Simulation summary

[DFT (r2SCAN)] La4NiPtSb4 [P21/m, no. 11], spin-paired calculation: calculated band gap = 0.00 eV
[hybrid DFT (HSE06)] CsRbAu2O2 [Fmm2]: calculated band gap = 2.64 eV
[DD-RSH-CAM with spin-orbit coupling] Cu3VO4 [I-42m, no. 121]: calculated band gap = 2.37 eV; vs lab value: optical gap 1.17 eV (roughly, at an unstated temperature, by diffuse reflectance, on a powder)
[DFT (r2SCAN)] LaPdGe2 [Cmcm, no. 63]: calculated band gap = 0.00 eV
[r2SCAN0] calcite LuBO3 [R-3c, no. 167]: calculated band gap = 8.16 eV
[hybrid DFT (HSE06)] La2Pt3Pb2Bi2 [P3m1]: calculated band gap = 0.00 eV
[hybrid DFT (HSE06)] Cs2MgPdF6 [I4/mmm, no. 139]: calculated band gap = 3.87 eV
[HSEsol] NaCuSe [P4/nmm]: calculated band gap = 1.17 eV
[hybrid DFT (HSE06)] HfS3 [P21/m, no. 11]: calculated band gap = 1.99 eV; vs lab value: optical gap 2.8 eV (ZrSe3 type, optical absorption)
[r2SCAN+rVV10] WO3 [P21/c, no. 14]: calculated band gap = 2.34 eV; vs lab value: WO3 (monoclinic I (γ-WO3), P21/c): band gap 2.71 eV (powder, quasi-cubic crystals, mixed {002}, {200}, {020} facets)
[hybrid DFT (HSE06)] Fr5Pb2F9 [I4/mmm, no. 139]: calculated band gap = 3.44 eV
[hybrid DFT (HSE06)] NbSeBr3 [P2/c, no. 13]: calculated band gap = 1.69 eV
[r2SCAN+U] FeCmO3 [Pnma, no. 62]: calculated band gap = 2.56 eV
[hybrid DFT (HSE06)] InSiTe3 [R-3, no. 148]: calculated band gap = 1.40 eV
[hybrid DFT (HSE06)] TlTaOI4 [C2, no. 5]: calculated band gap = 1.30 eV
[hybrid DFT (HSE06)] AgPbTeF [P4/nmm, no. 129]: calculated band gap = 1.48 eV
[DFT (r2SCAN)] Sc2CCl2 [R-3m, no. 166]: calculated band gap = 1.16 eV
[DFT (PBE)] Rb3BiO4 [P2/c, no. 13]: calculated band gap = 0.78 eV
[DFT (r2SCAN)] KAlF4 [P4/mmm, no. 123]: calculated band gap = 6.51 eV
[hybrid DFT (HSE06)] Cd2B2O5 [P-1]: calculated band gap = 4.41 eV
[r2SCAN+U] high-temperature V3O5 [C2/c, no. 15]: calculated band gap = 0.38 eV; vs lab value: V3O5 (P2/c): optical gap 0.62 eV (298 K)
[hybrid DFT (HSE06)] TlF2 [P4/mmm]: calculated band gap = 1.98 eV
[r2SCAN+rVV10] ordered Hg0.5Zn0.5Te [I-42d, no. 122]: calculated band gap = 0.59 eV
[hybrid DFT (HSE06)] Cu3GaTiSe4 [P-43m, no. 215]: calculated band gap = 2.02 eV
[hybrid DFT (HSE06)] K3NaAlH6 [P-3m1, no. 164]: calculated band gap = 0.44 eV
[DFT (PBE)] La4Eu3Rh4Te5 [R-3m, no. 166]: calculated band gap = 0.00 eV
[r2SCAN+rVV10] Cs3KFeSe3 [P31c, no. 159]: calculated band gap = 1.80 eV
[DFT (r2SCAN)] Fe3CoP4 [Pmc21, no. 26]: calculated band gap = 0.00 eV
[hybrid DFT (HSE06)] KCu5S3 [P2/m, no. 10]: calculated band gap = 1.08 eV
[DD-r2SCANH] KHP2O6 [P1, no. 1]: calculated band gap = 10.50 eV
[DFT (r2SCAN)] LiNbO3-type MnTiO3: calculated band gap = 1.64 eV
[hybrid DFT (HSE06)] KCuThTe3 [Cmcm, no. 63]: calculated band gap = 1.64 eV